Calculations on Sr₂Ca₅Ir₃N₁₀ (#99) with r²SCAN yield a largest atomic moment of 0.28 μB, a magnetisation of 0.04 T, a size of the spin polarisation at Fermi level of 82 % and a lead of parallel spins over the best other order of 1 meV per magnetic atom. Calculations on CsMnFeSb₂ (#65) with r²SCAN yield a largest atomic moment of 4.12 μB, a magnetisation of 0.00 T, a size of the spin polarisation at Fermi level of 0.0 % and a lead of parallel spins over the best other order of -195.6 meV per magnetic atom. Calculations on Fe2MnGa (Fm-3m) with PBE yield a largest atomic moment of 2.29 μB, a magnetisation of 0.00 T, a size of the spin polarisation at Fermi level of 0.0 % and a lead of parallel spins over the best other order of -18 meV per magnetic atom. With r²SCAN, we obtain for Y₅Bi₃ (#193) (remark: the magnetic order is undecided) a largest atomic moment of 0.28 μB, a magnetisation of 0.06 T, a size of the spin polarisation at Fermi level of 11 % and a lead of parallel spins over the best other order of 3 meV per magnetic atom. With r²SCAN, we obtain for MnCuP (#129) a largest atomic moment of 3.64 μB, a magnetisation of 0.00 T and a lead of parallel spins over the best other order of -381.3 meV per magnetic atom. With r²SCAN, we obtain for NaCuZnF6 (R-3) a largest atomic moment of 1.19 μB, a magnetisation of 0.00 T and a lead of parallel spins over the best other order of -21 meV per magnetic atom. With r2SCAN+U, we obtain for Ni8O9 (Immm) (remark: the magnetic order is undecided) a largest atomic moment of 1.64 μB, a magnetisation of 0.05 T, a size of the spin polarisation at Fermi level of 45 % and a lead of parallel spins over the best other order of -23.6 meV per magnetic atom. When FePO4 (Pnma) is measured, the ordered moment is 4.15 μB (for Fe, at 2 K, by neutron diffraction, on a powder). With r²SCAN, we obtain for FePO4 (Pna21) a largest atomic moment of 3.76 μB, a magnetisation of 0.00 T and a lead of parallel spins over the best other order of -29 meV per magnetic atom. With PBE+U, we obtain for LaMn₃V₄O₁₂ (#12) (remark: the magnetic order is undecided) a largest atomic moment of 4.16 μB, a magnetisation of 0.54 T, a size of the spin polarisation at Fermi level of 100 % and a lead of parallel spins over the best other order of -3 meV per magnetic atom. As measured, CuSeO3 (Pnma) has a saturation moment per atom of 0.14 μB (powder, magnetometry). As measured, CuSeO3 (monoclinic, P21/c) has an ordered moment of 0.73 μB (for Cu, 1.5 K, neutron diffraction). Calculations on orthorhombic perovskite copper(II) selenite with r²SCAN yield a largest atomic moment of 0.66 μB and a magnetisation of 0.20 T. With r2SCAN+U, we obtain for vanadyl dibromide (VOBr₂) (#40) (remark: the magnetic order is undecided) a largest atomic moment of 0.77 μB, a magnetisation of 0.13 T and a lead of parallel spins over the best other order of 0.0 meV per magnetic atom. Calculations on CrB₂O₃F₂ (#8) with r2SCAN+rVV10 yield a largest atomic moment of 3.08 μB, a magnetisation of 0.00 T and a lead of parallel spins over the best other order of -2 meV per magnetic atom. Experiment gives CoF3 (R-3c) an ordered moment of 4.4 μB (for Co, 4.2 K). With r2SCAN+U, we obtain for cobalt(III) fluoride (CoF₃) (#12) a largest atomic moment of 3.10 μB, a magnetisation of 0.00 T and a lead of parallel spins over the best other order of -158 meV per magnetic atom. With r2SCAN+rVV10, we obtain for Cs₃CuO₃ (#63) a largest atomic moment of 0.76 μB, a magnetisation of 0.00 T and a lead of parallel spins over the best other order of -2 meV per magnetic atom. With r2SCAN+U, we obtain for FeNbVO6 (P42nm) a largest atomic moment of 3.97 μB, a magnetisation of 0.00 T and a lead of parallel spins over the best other order of -41 meV per magnetic atom. Calculations on LiFe₂NbO₆ (#43) with r2SCAN+U yield a largest atomic moment of 3.91 μB and a lead of parallel spins over the best other order of -10.4 meV per magnetic atom. Calculations on Ni₉O₁₀ (#12) with PBE+U (remark: the magnetic order is undecided) yield a largest atomic moment of 1.68 μB, a magnetisation of 0.25 T, a size of the spin polarisation at Fermi level of 100 % and a lead of parallel spins over the best other order of -29 meV per magnetic atom. Calculations on Ag5Pb2O6 (P1) with r²SCAN yield a largest atomic moment of 0.32 μB, a magnetisation of 0.00 T and a lead of parallel spins over the best other order of -14.9 meV per magnetic atom. As measured, MnNi6Al (alloy, Pm-3m) has a saturation moment per atom of 0.4662 μB (vibrating sample magnetometer down to 4.2 K). Calculations on MnNi6Al (P4/mmm) with PBEsol yield a largest atomic moment of 2.90 μB, a magnetisation of 0.65 T, a size of the spin polarisation at Fermi level of 29 % and a lead of parallel spins over the best other order of 40 meV per magnetic atom. Calculations on zirconium trichloride (ZrCl₃) (#182) with r2SCAN+rVV10 yield a largest atomic moment of 0.57 μB, a magnetisation of 0.12 T, a size of the spin polarisation at Fermi level of 100 % and a lead of parallel spins over the best other order of 9 meV per magnetic atom. Calculations on CoCrS₂ (#160) with r2SCAN+rVV10 yield a largest atomic moment of 2.84 μB, a magnetisation of 0.18 T, a size of the spin polarisation at Fermi level of 100 % and a lead of parallel spins over the best other order of -14.5 meV per magnetic atom. When Cr2S3 (hexagonal) is measured, the ordered moment is 2.1 μB (for Cr, neutron diffraction). Calculations on chromium sesquisulfide (Cr₂S₃) (#12) with r²SCAN yield a largest atomic moment of 2.80 μB, a magnetisation of 0.00 T and a lead of parallel spins over the best other order of -20.4 meV per magnetic atom. With r2SCAN+rVV10, we obtain for FeCrBr₆ (#43) a largest atomic moment of 3.91 μB, a magnetisation of 0.11 T and a lead of parallel spins over the best other order of -29 meV per magnetic atom. With r2SCAN+U, we obtain for MgV4O5 (C2/m) a largest atomic moment of 2.20 μB, a magnetisation of 0.00 T and a lead of parallel spins over the best other order of -290 meV per magnetic atom.